Calculated properties

* příbramite (CuSbSe2) in Pnma: r2SCAN lattice constant a 6.392 Å, b 3.993 Å, unit-cell edge length c 15.05 Å, volumetric mass density 5.936 g cm⁻³, mean NN distance 2.451 Å, shortest bond length from Cu to its first coordination sphere 2.396 Å
* AgCuAs2S2 in Pmc2_1, [100] axis strained uniaxially by -0.8%: PBEsol lattice constant a 3.796 Å, b 5.681 Å, unit-cell edge length c 11.50 Å, volumetric mass density 5.161 g cm⁻³, mean NN distance 2.299 Å, shortest bond length from Cu to its first coordination sphere 2.262 Å
* LaYAl2O6 in P4/mmm: PBE lattice constant a 5.335 Å, unit-cell edge length c 3.763 Å, volumetric mass density 5.856 g cm⁻³, mean NN distance 2.038 Å, shortest bond length from O to its first coordination sphere 1.881 Å, distance from O to its farthest first-shell neighbor 1.887 Å
* antimony oxysulfide (Sb2OS2), nanosheet: r2SCAN lattice constant a 4.060 Å, b 10.23 Å, mean NN distance 2.274 Å, height difference Δz between the highest and lowest atoms 3.112 Å, shortest bond length from S to its first coordination sphere 2.417 Å, distance from S to its farthest first-shell neighbor 2.723 Å
* IrCu2Al6 in P2/m, at 4 GPa: r2SCAN lattice constant a 5.016 Å, b 4.173 Å, unit-cell edge length c 6.829 Å, volumetric mass density 5.609 g cm⁻³, mean NN distance 2.474 Å, shortest bond length from Al to its first coordination sphere 2.444 Å
* Ba3Ti2SnO9 in Cmmm, at a pressure of 10 GPa: r2SCAN lattice constant a 5.617 Å, b 16.85 Å, unit-cell edge length c 3.983 Å, volumetric mass density 6.787 g cm⁻³, mean NN distance 2.122 Å
* MoSbF in P-6m2: rev-vdW-DF2 lattice constant a 3.141 Å, unit-cell edge length c 13.04 Å, volumetric mass density 7.055 g cm⁻³, mean NN distance 2.536 Å
* Zr2MnB10 in Pbam: PBE lattice constant a 5.417 Å, b 11.42 Å, unit-cell edge length c 4.115 Å
* CoNi4Si10 in I4/mmm, -2% biaxial strain in the (001) plane: PBE lattice constant a 3.758 Å, unit-cell edge length c 27.84 Å, volumetric mass density 4.853 g cm⁻³, mean NN distance 2.326 Å, shortest bond length from Si to its first coordination sphere 2.311 Å, distance from Si to its farthest first-shell neighbor 2.801 Å
* rhombohedral BFO in R3c: PBE lattice constant a 5.620 Å, unit-cell edge length c 14.03 Å, volumetric mass density 8.119 g cm⁻³, mean NN distance 2.022 Å; vs lab value: a = 5.58, c = 13.874 Å (rhombohedral R3c, powder, XRD Rietveld), density 8.33 g/cm³ (rhombohedral R3c, powder, X-ray density, XRD Rietveld)
* B-phase vanadium dioxide, (001) in-plane biaxial strain of +1.6%: PBE lattice constant a 12.19 Å, b 3.773 Å, unit-cell edge length c 6.350 Å, volumetric mass density 3.953 g cm⁻³, mean NN distance 1.823 Å, shortest bond length from O to its first coordination sphere 1.711 Å; vs lab value: VO2 (C2/m): a = 12.03, b = 3.69, c = 6.42 Å (powder, on the paper's own axes); unstrained VO2 (VO2(B), C2/m): density 4.05 g/cm³
* ordered Ge0.25Si0.75 in P-6m2: PBEsol lattice constant a 3.871 Å, unit-cell edge length c 12.79 Å, volumetric mass density 3.139 g cm⁻³, mean NN distance 2.369 Å, shortest bond length from Si to its first coordination sphere 2.359 Å, distance from Si to its farthest first-shell neighbor 2.418 Å
* VMn3O8 in R-3m, +0.75% uniaxial strain along [11-20]: PBE+D3(BJ) lattice constant a 5.780 Å, unit-cell edge length c 13.61 Å, volumetric mass density 4.330 g cm⁻³, mean NN distance 1.919 Å, shortest bond length from V to its first coordination sphere 1.924 Å, distance from V to its farthest first-shell neighbor 1.933 Å
* GaAl2As3 in P3m1, -1% biaxial strain in the (11-20) plane: r2SCAN lattice constant a 3.989 Å, unit-cell edge length c 19.45 Å, volumetric mass density 4.285 g cm⁻³, mean NN distance 2.438 Å, shortest bond length from Ga to its first coordination sphere 2.439 Å, distance from Ga to its farthest first-shell neighbor 2.454 Å
* Co3TlO4 in I4/m: PBE+U lattice constant a 6.719 Å, unit-cell edge length c 9.471 Å
* Co4InBi in P-6m2: PBEsol lattice constant a 4.316 Å, unit-cell edge length c 5.199 Å, volumetric mass density 11.07 g cm⁻³, mean NN distance 2.469 Å
* CuSnO2 in P4mm, (001) in-plane biaxial strain of -1.5%: rev-vdW-DF2 lattice constant a 3.792 Å, unit-cell edge length c 4.429 Å, volumetric mass density 5.586 g cm⁻³, mean NN distance 2.014 Å, shortest bond length from Cu to its first coordination sphere 1.934 Å, distance from Cu to its farthest first-shell neighbor 1.934 Å
* Ge3Si in C2/m, -1% biaxial strain in the (001) plane: PBEsol lattice constant a 14.60 Å, b 3.920 Å, unit-cell edge length c 6.866 Å, volumetric mass density 4.672 g cm⁻³, mean NN distance 2.406 Å, shortest bond length from Si to its first coordination sphere 2.372 Å
* SrFeVF10 in Pc: PBE+U lattice constant a 5.775 Å, b 10.60 Å, unit-cell edge length c 7.677 Å, β (conventional cell) 109.8 °
* Zr3Ge3N8 in R-3m: PBEsol lattice constant a 6.084 Å, unit-cell edge length c 15.48 Å, volumetric mass density 6.062 g cm⁻³, mean NN distance 2.042 Å
* SnMgO2 in P4mm, at a pressure of 8 GPa: PBE+D3(BJ) lattice constant a 3.807 Å, unit-cell edge length c 3.866 Å, volumetric mass density 5.185 g cm⁻³, mean NN distance 2.036 Å, shortest bond length from Sn to its first coordination sphere 2.187 Å, distance from Sn to its farthest first-shell neighbor 2.187 Å
* orthorhombic calcium titanium oxide in Pnma, (001) in-plane biaxial strain of +1%: r2SCAN lattice constant a 5.516 Å, b 7.716 Å, unit-cell edge length c 5.334 Å, volumetric mass density 3.978 g cm⁻³, mean NN distance 2.042 Å, shortest bond length from Ti to its first coordination sphere 1.962 Å; vs lab value: CaTiO3 (perovskite, Pnma): a = 3.83 Å (idealised pseudocubic cell; true cell orthorhombic below 900 C, on the paper's own axes); unstrained CaTiO3 (Pnma): density 3.98 g/cm³ (298 K)
* ordered W0.5Mo0.5 in R3: PBE lattice constant a 7.155 Å, unit-cell edge length c 8.760 Å, volumetric mass density 14.35 g cm⁻³, mean NN distance 2.603 Å, shortest bond length from W to its first coordination sphere 2.528 Å, distance from W to its farthest first-shell neighbor 3.106 Å
* Ti3SeS2 in Cm, [100] axis strained uniaxially by -1.6%: PBEsol lattice constant a 8.487 Å, b 3.292 Å, unit-cell edge length c 6.519 Å, volumetric mass density 5.327 g cm⁻³, mean NN distance 2.447 Å, shortest bond length from S to its first coordination sphere 2.427 Å